DFT results

At the HSE06@PBE level, the (11-20) surface of TlYS2 (R-3m) (4.0 Å film) shows an E_vac − E_VBM of 6.03 eV.
At the DFT-PBE level, a 2D sheet of Sn₃TeSe₅ (remark: doubtful: the cell and its end members may not have kept one structure) shows a mixing energy relative to isostructural SnTe₂ and SnSe₂ sheets of 6.118 meV per atom.
According to MACE-MPA-0+D3(BJ) (machine-learned potential), a (100)-oriented surface of BaTeS₂ (P4̄2₁m) (d_slab = 7.2 Å) has a surface energy of 0.45 J m-2.
According to DFT-r2SCAN, Al5PAs4 (I-4) (remark: doubtful: it includes the strain energy of another functional's geometry) has a formation energy of -0.65 eV atom⁻¹.
According to DFT-PBEsol, a (0001)-oriented surface of rhodium(III) sulfide (R3̄c) (d_slab = 7.9 Å) has an EA of 4.98 eV.
According to DFT-PBEsol, Cl substituting for S in Cu2S (I41/amd) (under +0.75% of biaxial strain in the (001) plane, 1 in 8) has a near-Fermi-level density of states (DOS, window half-width ≈ 0.4 eV) of 0.137 states/eV per atom.
At the DFT-PBE level, a (100)-oriented surface of CoNiGe₂ (Pmn2₁) (d_slab = 6.8 Å) shows a surface energy of 1.61 J m-2.
According to DFT-r2SCAN, a (100)-oriented surface of zirconium silicon sulfide (P4/nmm) (d_slab = 12.4 Å) has a computed energy gap of 0.00 eV. When bulk ZrSiS (tetragonal layered, P4/nmm) is measured, the band gap is 0 eV (metallic, no gap).
According to DFT-PBEsol, KRbMn₂F₆ (Fm3̄m) (remark: not the ground state) has a bulk modulus B of 75 GPa.
According to DFT-PBEsol, EuRh₂As₂ (I4/mmm) has a formation energy of -0.86 eV atom⁻¹.
At the r2SCAN+D4 level, CaSb2 (Cmcm) shows a near-Fermi-level density of states (DOS, window half-width ≈ 0.2 eV) of 0.298 states/eV per atom.
At the DFT-r2SCAN level, a neutral Ir-on-Sb antisite defect (Ir_Sb) in skutterudite iridium triantimonide (32-atom host supercell, Sb-rich regime) shows a formation energy E_f of 4.45 eV.
At the SevenNet-0 (machine-learned potential) level, the (001) surface of Ni (Fm-3m) (14.1 Å film) shows a surface energy of 1.95 J m-2. Experimentally, Ni (Fm-3m) has a mean surface energy of 2.28 J/m² (crystal-vapor).
According to DFT-PBE, the (11-20) surface of Si2GeSn (R3m) (8.1 Å film, hydrogen-capped) has a computed smallest valence-to-conduction band gap at the same k-point of 1.112 eV.
According to DFT-PBEsol, ordered Hf₀.₂₅Zr₀.₇₅Mn₂ (P3m1) has a near-Fermi-level density of states (DOS, window half-width ≈ 0.4 eV) of 1.282 states/eV per atom, a spin polarisation near the Fermi level of 12.12 % and a largest single-site spin moment (m_max) of 0.826 μB.
According to DFT-HSE06, RuAsP (Pmn21) has a computed energy gap of 1.02 eV. When RuAsP (phase not stated) is measured, the optical gap is 0.8 eV (298 K, approximate, sintered powder, diffuse reflectance).
At the MACE-MPA-0 (machine-learned potential) level, the neutral Na vacancy (V_Na) in ordered Na₀.₅Li₀.₅Pt₂ (F4̄3m) (24-atom supercell, elemental reference states) shows a formation energy E_f of 1.99 eV.
According to PW91, a (0001)-oriented surface of β-silicon nitride (P6₃/m) (d_slab = 4.4 Å) (remark: doubtful: it includes the strain energy of another functional's geometry) has a surface energy of 2.86 J m-2. Experiment gives Si3N4 (phase not stated) a mean surface energy of 1.8 J/m² (clean powder surface).
At the PBE+D3(BJ) level, a neutral Sn-on-Ge antisite defect (Sn_Ge) (next to 3 Ge and 1 Sn) in ordered Sn₀.₂₅Ge₀.₇₅ (R3m) (28-atom supercell) shows a near-Fermi-level density of states (DOS, window half-width ≈ 0.4 eV) of 0.070 states/eV per atom.
At the PET-MAD-S 1.6 (machine-learned potential) level, ordered Ga₀.₅Al₀.₅Sb (R3m) shows a V/N of 29.2 Å³ per atom.
According to DFT-PBEsol, a (110)-oriented surface of WGeSi (I4mm) (d_slab = 6.9 Å) has a surface energy of 2.21 J m-2.
According to WC, beta1-NiZn (P4/mmm) (remark: doubtful: it includes the strain energy of another functional's geometry) has a formation energy of -0.27 eV atom⁻¹.
According to MACE-MPA-0 (machine-learned potential), lutetium niobate (P2₁) has a V/N of 12.0 Å³ per atom.
At the DFT-r2SCAN level, Ta replacing Nb (Ta_Nb) in a sheet of NbWS₂Te₂ (doped with 25% tantalum) (remark: doubtful) shows a work function of 4.90 eV.